First-principles data

(1 0 1)-oriented Ti4Ru5Ge surface in P4/mmm, No. 123, 9.0 Å thick layer
functional: DFT-HSE06
calculated E_gap: 0.0 eV

B2 YAl, tantalum at the yttrium position (Ta_{Y}), 1/16 substitution
functional: DFT-r2SCAN
near-Fermi-level density of states (DOS, window half-width ≈ 0.4 eV): 0.518 states/eV per atom

Hf5Ga3 in P6_3/mcm, No. 193, neutral gallium interstitial (Ga_{i}), 32-atom simulation cell, Ga-rich chemical potentials
functional: DFT (LDA)
remark: doubtful: it includes the strain energy of another functional's geometry
formation enthalpy: -0.6 eV

Ti4Cu3Al in P4mm, No. 99, neutral titanium vacancy (V_{Ti}) (site 3 of 4), periodic cell with 32 atoms
functional: HSE12s
near-Fermi-level density of states (DOS, window half-width ≈ 0.4 eV): 0.463 states/eV per atom

Rh7Al in Fm-3m, neutral Rh vacancy (next to 2 Al and 10 Rh), 32-atom cell
functional: DFT-HSE06
near-Fermi-level density of states (DOS, window half-width ≈ 0.4 eV): 0.661 states/eV per atom

ZrNiPt7 in Fmm2
functional: EAM (force field)
compression modulus: 222 GPa

LaScTi2O6 in R3, No. 146
functional: DFT (LDA)
near-Fermi-level density of states (DOS, window half-width ≈ 0.4 eV): 0.574 states/eV per atom
spin polarisation of the electronic states near the Fermi level: 51.66 %
maximum local spin moment: 0.908 μ_B

VMoFe2 in P4/mmm, (110) surface, 7.7 Å film
functional: DFT-PBEsol
vacuum work function: 4.7 eV

CaMg2Y3 in P4/mmm, (110) surface, 5.3 Å film
functional: DFT-r2SCAN
mean nearest-neighbor separation: 3.308 Å
slab thickness between the outermost nuclei: 3.423 Å
minimum distance between any two atoms: 3.226 Å

Sr2AgZn in P4/mmm, (110) surface, 10.9 Å film
functional: OFR2
near-Fermi-level density of states (DOS, window half-width ≈ 0.2 eV): 0.855 states/eV per atom

rock-salt SrS
functional: GW (G0W0@PBE)
calculated E_gap: 3.8 eV
measured: band gap 4.1 eV

(1 1 0)-oriented Ti2NbSn surface in Ama2, No. 40, 10.7 Å thick layer
functional: N12
remark: doubtful: it includes the strain energy of another functional's geometry
γ_surf: 1.9 J/m2

TiIrSi in P31m, No. 157, manganese at the titanium position (Mn_{Ti}), 1/9 substitution
functional: DFT-HSE06
energy of substitution: 1.5 eV

tetragonal LaVO4
functional: DSH
calculated widest gap in the density of states around E_F: 6.303 eV
calculated highest occupied to lowest unoccupied eigenvalue gap: 6.303 eV
measured: LaVO4 (monoclinic monazite, P21/c): band gap 3.5 eV (powder)

BeCdGe2P4 in I-4, No. 82, lead at the germanium position (Pb_{Ge}) (site 1 of 2), 1/10 substitution
functional: DFT-r2SCAN
calculated widest gap in the density of states around E_F: 1.044 eV
calculated highest occupied to lowest unoccupied eigenvalue gap: 1.044 eV

ilmenite-type NiTiO3, molybdenum at the titanium position (Mo_{Ti}), 1/8 substitution
functional: DFT-PBEsol
remark: not the ground state
net spin magnetization integrated over the cell: 14 μ_B
maximum local spin moment: 1.492 μ_B